Simulation summary

| Formula | Space group | System | Theory | Remark | Average volume per atom [Å³ per atom] | measured |
|---|---|---|---|---|---|---|
| PbNbNO2 | P4/mmm | at 12 GPa | LDA | - | 12.3 | - |
| tetragonal Ir$_5$Ni | P4/mmm, no. 123 | - | PBEsol | - | 13.5 | - |
| rhombohedral ScInS$_2$ | R3m, no. 160 | at a pressure of 3 GPa | SevenNet-l3i5 (machine-learned potential) | - | 21.4 | - |
| orthorhombic SnPtS$_4$ | Pma2, no. 28 | - | PET-OMat-S (machine-learned potential) | - | 22.8 | - |
| ScNbBi | I4/mmm | - | PET-OMAD-S (machine-learned potential) | - | 21.6 | - |
| rhombohedral CaCu$_2$Al | R$\bar{3}$m, no. 166 | - | optB88-vdW+U | - | 19.2 | - |
| orthorhombic Cu$_2$CdSnSe$_4$ | Fmm2, no. 42 | - | PET-OMat-S (machine-learned potential) | - | 25.3 | Cu2CdSnSe4 (I-42m): volume 24.26 Å³/atom (diffraction) |
| stannite-type Ag$_2$ZnSnS$_4$ | - | at a pressure of 4.5 GPa | HSE06 | - | 21.7 | - |
| rock-salt HgO | - | at a pressure of 4 GPa | PBEsol | - | 13.9 | HgO (Imm2) at ambient pressure: volume 16.13 Å³/atom (diffraction) |
| tetragonal Au$_5$Zn$_3$ | P4/mmm, no. 123 | - | r2SCAN | - | 16.1 | - |
| monoclinic C$_{11}$H$_7$N | P2$_1$, no. 4 | at a pressure of 6 GPa | r²SCAN+D3(BJ) | - | 7.8 | C11H7N (P21) at ambient pressure: volume 10.20 Å³/atom (100 K, diffraction) |
| monoclinic PdCu$_4$ | C2/m, no. 12 | - | PBEsol | - | 12.1 | PdCu4 (P42/m): volume 12.44 Å³/atom (diffraction) |
| tetragonal K$_4$Sn$_4$As$_2$BiSb | I4mm, no. 107 | - | PET-MAD-S 1.6 (machine-learned potential) | - | 35.5 | - |
| trigonal SrVAsO$_6$ | P312, no. 149 | - | HSE06 | - | 12.6 | - |
| cubic NaReF$_6$ | Fm$\bar{3}$m, no. 225 | - | PBEsol | - | 18.3 | - |
| β-ZrSi | Cmcm | +1.5% uniaxial strain along [100] | PET-OMAD-S (machine-learned potential) | - | 17.4 | unstrained ZrSi (Cmcm): volume 17.49 Å³/atom (diffraction) |
| trigonal CdZn$_2$BiSb | P$\bar{3}$m1, no. 164 | - | N12 | - | 24.7 | - |
| trigonal Na$_2$SnF$_6$ | P$\bar{3}$1m, no. 162 | - | HSE06 | - | 13.9 | - |
| cubic Rh$_7$Si | Fm$\bar{3}$m, no. 225 | - | PET-OMat-S (machine-learned potential) | - | 13.8 | - |
| hexagonal Sr$_2$PtCu | P6$_3$/mmc, no. 194 | (0001) biaxial strain, ε = -1.5% | CHGNet 0.3.0 (machine-learned potential) | - | 32.0 | - |
| In3AlP3As | P3m1 | -0.75% biaxial strain in the (0001) plane | r²SCAN+D4 | - | 24.5 | - |
| TaO2 | I41/a | - | PET-OMat-S (machine-learned potential) | - | 12.0 | volume 11.31 Å³/atom (diffraction) |
| tetragonal ordered TiIn$_{0.5}$Al$_{0.5}$ | P4/mmm, no. 123 | (100) biaxial strain, ε = -1.6% | r²SCAN+SOC | - | 17.1 | - |
| NbPtCu4 | F-43m | +2.4% biaxial strain in the (001) plane | PBEsol | - | 13.1 | - |
| PbLaFeSnO6 | Pc | - | PET-OMat-S (machine-learned potential) | not the ground state | 13.3 | - |
| monoclinic NaHg$_2$InS$_4$ | Cm, no. 8 | - | AM05 | - | 26.5 | - |
| rhombohedral Ba$_6$MoWO$_{12}$ | R$\bar{3}$, no. 148 | - | r2SCAN | - | 18.4 | - |
| triclinic Fe$_4$Co$_6$NiPd$_5$ | P$\bar{1}$, no. 2 | - | PBEsol | - | 12.1 | - |
| BeZnHg3Te5 | Pm | - | r2SCAN | - | 31.4 | - |
| orthorhombic La$_3$Rh$_2$ZnGa$_2$ | Amm2, no. 38 | - | PBEsol | - | 22.2 | - |
| hexagonal InBi$_2$ | P6/mmm, no. 191 | +0.8% strain applied along the [1$\bar{1}$00] axis | PET-OMAD-S (machine-learned potential) | - | 29.9 | - |
| tetragonal Rb$_3$NiO$_2$ | P4$_2$/mnm, no. 136 | spin polarization neglected | r2SCAN | - | 24.0 | - |